The neutral nitrogen vacancy (site 2 of 8) in ordered Ge$_{0.5}$Si$_{2.5}$N$_{4}$ in Pm (28-atom supercell) was studied in GGA-PBE, where its largest spin moment on one atom equals 0.152 μB.
Within PBE0@PBE, the (001) surface of SrF2 in Pnma (11.1 Å film) is found to have an electron affinity of 0.62 eV.
Within DFT-LDA, ordered MnS$_{0.5}$Se$_{0.5}$ in R$\bar{3}$m is found to have a largest spin moment on one atom of 4.344 μB.
Neutral silver on the zinc site in Li$_{6}$AgZn in R$\bar{3}$m (32-atom supercell) was studied in GGA-PBEsol, where its mean outward shift of the defect site's first shell of neighbours equals 0.008 Å and its largest shift of a host atom equals 0.008 Å.
the FePtSi$_{2}$ (001) surface in P2$_{1}$ (4.7-Å-thick slab) was studied in GGA-PBE (remark: doubtful), where its ionization potential equals 4.98 eV.
Within PW91, chlorine at the selenium position (next to 1 Cd and 3 Zn) in ordered Cd$_{0.5}$Zn$_{0.5}$Se in P3m1 (x_Cl = 5.56%) is found to have a calculated widest gap near the Fermi level of 0.657 eV and a calculated gap between filled and empty levels of 0.000 eV. In experiments on undoped Cd0.5Zn0.5Se (alloy, F-43m), the band gap is 2.1 eV (experimental value quoted from Adachi's 2009 compilation).
Fe3Co in Cmmm was studied in GGA-PBEsol, where its volume equals 10.9 Å³ per atom.
A (010)-oriented film of CdAs (approximately 8 Å thick, with Bi on the outermost As sites) was studied in r²SCAN, where its electron affinity equals 3.71 eV.
Within GGA-PBEsol, the FeCoB$_{2}$ (010) surface in Pmc2$_{1}$ (11.8-Å-thick slab) is found to have a density of states within about 0.2 eV of the Fermi level of 0.738 states/eV per atom, a spin polarisation near the Fermi level of -46.72 % and a largest spin moment on one atom of 2.477 μB.
Within PBEsol+D3, the KH$_{2}$N (100) surface in P4$_{2}$/ncm (7.4-Å-thick slab) is found to have an electron affinity of 0.82 eV.
the Co$_{4}$Pt$_{2}$Ni (100) surface in C2/m (8.5-Å-thick slab) was studied in GGA-PBEsol, where its density of states within about 0.2 eV of the Fermi level equals 1.269 states/eV per atom, its spin polarisation near the Fermi level equals -67.48 % and its largest spin moment on one atom equals 1.913 μB.
Within DFT-LDA, the CdHgZnTe$_{3}$ (100) surface in Imm2 (9.0-Å-thick slab) is found to have a calculated band gap of 1.14 eV.
Within PET-OMat-S (machine-learned potential), the YScInN$_{3}$ (110) surface in I4mm (9.4-Å-thick slab) is found to have a surface energy of 0.79 J/m².
CsRbAgInBr6 in F-43m was studied in MACE-MPA-0 (machine-learned potential) (remark: doubtful: the cell is unstable against strain in DFT), where its bulk modulus equals 21 GPa.
Neutral arsenic on the selenium site (site 1 of 2) in a sheet of arsenic triselenide (30-atom supercell) was studied in RPBE, where its electron affinity equals 4.40 eV.
MoPt2-type VPt$_{2}$ in Immm was studied in GGA-PBE (remark: doubtful: it includes the strain energy of another functional's geometry), where its energy of formation equals -0.54 eV per atom. In experiments on it, the formation enthalpy is -111.6 kJ/mol (direct synthesis calorimetry at 1473 K).
Neutral indium on the gallium site (site 1 of 2) in ordered In$_{0.4}$Ga$_{0.6}$Sb in C2 (relative to the pure elements, supercell of 30 atoms) was studied in r²SCAN, where its defect formation energy equals 0.03 eV.
Within GGA-PBEsol, MgAlInTiN$_{4}$ in P3m1 is found to have a lattice constant a of 3.410 Å and a lattice constant c of 9.520 Å.
Within r²SCAN, phosphorus at the sulfur position in ordered SnS$_{0.5}$Te$_{0.5}$ in R$\bar{3}$m (1 of 7 replaced) is found to have a substitution energy of 1.11 eV.
Within r2SCAN+rVV10, the thallium indium diselenide (101) surface in I4/mcm (5.1-Å-thick slab) is found to have an ionization potential of 5.49 eV.
Within GGA-PBEsol, the In$_{2}$Bi (11$\bar{2}$0) surface in P$\bar{6}$m2 (5.4-Å-thick slab) is found to have a surface energy of 0.34 J/m².
Neutral scandium on the cadmium site in ordered Mg$_{0.5}$Cd$_{0.5}$Sc$_{2}$Al in R$\bar{3}$m (relative to the pure elements, supercell of 32 atoms) was studied in GGA-PBE (remark: doubtful: it includes the strain energy of another functional's geometry), where its defect formation energy equals 1.12 eV.
Within GGA-PBE, the delafossite copper indium oxide (11$\bar{2}$0) surface (8.4-Å-thick slab) is found to have a surface energy of 0.83 J/m².
PdNiSi$_{2}$ in P2$_{1}$/m was studied in PET-OMat-S (machine-learned potential), where its shear modulus (Hill average) equals 54.48 GPa and its Young's modulus (Hill average) equals 146.0 GPa.
The neutral indium vacancy in wurtzite indium phosphide in P6$_{3}$mc (In-rich environment, 36 atoms per supercell) was studied in BLYP (remark: doubtful: it includes the strain energy of another functional's geometry), where its defect formation energy equals 3.38 eV.
A 2D sheet of Bi$_{5}$SbTe$_{3}$Se$_{6}$ was studied in PBEsol+D3, where its calculated band gap equals 0.57 eV.
Within PET-OMAD-S+D3(BJ) (machine-learned potential), ordered BiSbSe$_{0.25}$S$_{1.25}$Te$_{1.5}$ in Pm is found to have a bulk modulus of 48 GPa.
Within LDA (VWN), Fe$_{3}$Co$_{2}$Ni in P4/mmm is found to have a density of states within about 0.4 eV of the Fermi level of 1.097 states/eV per atom, a spin polarisation near the Fermi level of -67.81 % and a largest spin moment on one atom of 2.729 μB.
Zinc at the silver position in Li$_{2}$AgP in P6$_{3}$/mmc (1 of 6 replaced) was studied in GGA-PBE (remark: doubtful: it includes the strain energy of another functional's geometry), where its substitution energy equals 0.24 eV.
the Ga$_{3}$NAs$_{2}$ (100) surface in I$\bar{4}$m2 (7.6-Å-thick slab) was studied in GGA-PBE, where its mean distance to the nearest neighbour equals 2.207 Å, its distance between the film's outermost nuclei equals 6.403 Å and its shortest distance between two atoms equals 1.934 Å.
Within PET-OMAD-S+D3(BJ) (machine-learned potential), Sb$_{2}$STe$_{2}$ in R3m is found to have a shear modulus (Hill average) of 19.99 GPa, a Young's modulus (Hill average) of 52.82 GPa, an elastic constant C11 of 75.94 GPa, an elastic constant C12 of 31.58 GPa, an elastic constant C13 of 42.03 GPa and an elastic constant C33 of 60.62 GPa.
Within GGA-PBEsol, the palladium monosilicide (001) surface in Pmmn (5.0-Å-thick slab) (remark: doubtful) is found to have a work function of 4.51 eV.